Calculated properties

| Formula | Space group | System | Theory | Remark | Result | observed |
|---|---|---|---|---|---|---|
| Ni5Cu3In4 | P3m1 | - | DFT-LDA | - | computed band gap E_g 0.0 eV | - |
| Hf3S4SeTe | P3m1 | (0001) plane strained biaxially by +1.6% | LAK | - | N(E) within ~0.2 eV of E_F 0.194 states/eV per atom | - |
| ilmenite TiNiO3 | - | external pressure of 8 GPa | GGA-PBEsol | - | orientationally averaged effective hole mass (harmonic average) 1.557 m_0; maximum local spin moment 1.466 Bohr magnetons | TiNiO3 (R-3) at ambient pressure: ordered moment = 2.3 μB (for Ni, neutron diffraction) |
| Zn4Pb3Te7 | Cm | - | PBE0 | - | average volume per atom 36 Å³/atom | - |
| PbSnSeTe | P4mm | -3% uniaxial strain along [001] | GGA-PBEsol | - | lattice constant a 4.394 angstrom; cell parameter along the c axis 12.09 angstrom; ρ_calc 7.576 g cm⁻³; ⟨d_NN⟩ 2.968 angstrom; shortest Se nearest-neighbour distance 2.915 angstrom; maximum first-shell Se–neighbour separation r_max 3.108 angstrom | - |
| FeCuSi | Cmcm | - | GAM | - | magnetization M 0.0 μB/atom | - |
| MoSn2Se2Te4 | P3m1 | - | r2SCAN+rVV10 | - | ΔE_f -0.1 eV per atom | - |
| AuRhFe | P4/nmm | - | GGA-PBEsol | - | average volume per atom 14 Å³/atom | - |
| Ta3Nb3W4Mo4 | Amm2 | Amm2 order with 67% unlike pairs | SOGGA | doubtful: it includes the strain energy of another functional's geometry | ΔE_f -0.1 eV per atom | - |
| AgMnSc2C | P4/mmm | +0.75% [001]/[110] shear strain | r²SCAN | - | magnetization M 0.0 μB/atom | - |
| CoGe | F-43m | - | DFT-LDA | doubtful: it includes the strain energy of another functional's geometry | ΔE_f 0.5 eV per atom | - |
| β-SnS | - | +1.6% [010] uniaxial strain | r2SCAN+rVV10 | - | average volume per atom 24 Å³/atom | unstrained SnS (Pnma): volume = 24.54 Å³/atom (diffraction) |
| In2Ga3N5 | R3m | +1% uniaxial strain along [11-20] | GFN1-xTB (tight binding) | - | average volume per atom 15 Å³/atom | - |
| Pd2USi2 | I4/mmm | (001) plane strained biaxially by +1.2% | HSE | doubtful: the result may have an error that comes from the set-up or the analysis | maximum local spin moment 2.443 Bohr magnetons | unstrained Pd2USi2 (ThCr2Si2 type, I4/mmm): ordered moment = 1.9 μB (for U, 8 K, elastic neutron scattering) |
| AlScN2 | R-3m | - | GGA-PBEsol | - | average volume per atom 10 Å³/atom | - |
| SnMgF6 | P312 | - | r²SCAN | doubtful | orientationally averaged effective hole mass (harmonic average) 3.580 m_0 | - |
| CoAg2Cu2 | I4/mmm | - | PBEsol+DMFT | - | largest screened d-shell local moment in the paramagnetic phase 1.360 Bohr magnetons; largest instantaneous d-shell moment m_inst 1.735 Bohr magnetons; ratio of the quasiparticle effective mass to the band mass 4.982 | - |
| LaFCl2 | P63/mmc | (0001) plane strained biaxially by -0.8% | HSE06+D3 | - | strain along the (0001) plane normal 0.493 % | - |
| Li2Ca2STeF2 | P4mm | - | B3LYP | - | energy at which optical absorption first reaches 10 per micrometre 4.963 eV; optical reflectivity at a wavelength of 589 nm 12.47 %; refractive index at a wavelength of 589 nm 2.092; optical extinction coefficient at a wavelength of 589 nm 0.000; refractive index at a wavelength of 193 nm 2.691; optical extinction coefficient at a wavelength of 193 nm 1.406 | - |
| Pb7S3SeTe3 | R3m | - | DFT-LDA | doubtful: it includes the strain energy of another functional's geometry | ΔE_f -0.5 eV per atom | - |
| Be3Cd2Te5 | I-4m2 | - | PET-OMat-S (machine-learned potential) | - | average volume per atom 28 Å³/atom | - |
| IrBaF6 | R-3m | +1.5% [11-20] uniaxial strain | r²SCAN | - | cell parameter along the c axis 7.243 angstrom; ρ_calc 6.234 g cm⁻³; ⟨d_NN⟩ 2.054 angstrom; shortest Ir nearest-neighbour distance 1.952 angstrom; maximum first-shell Ir–neighbour separation r_max 1.958 angstrom; average transverse strain -0.438 % | - |
| SiGeO4 | I-4 | - | HSE | doubtful: two programs disagree under PBEsol | Voigt-Reuss-Hill Poisson ratio ν_VRH 0.129 | - |
| Ag2CuSnS4 | I-42m | - | PET-OMat-S (machine-learned potential) | - | minimum optical phonon frequency ω_min at the Γ point (imaginary modes negative) 55.27 cm⁻¹ | - |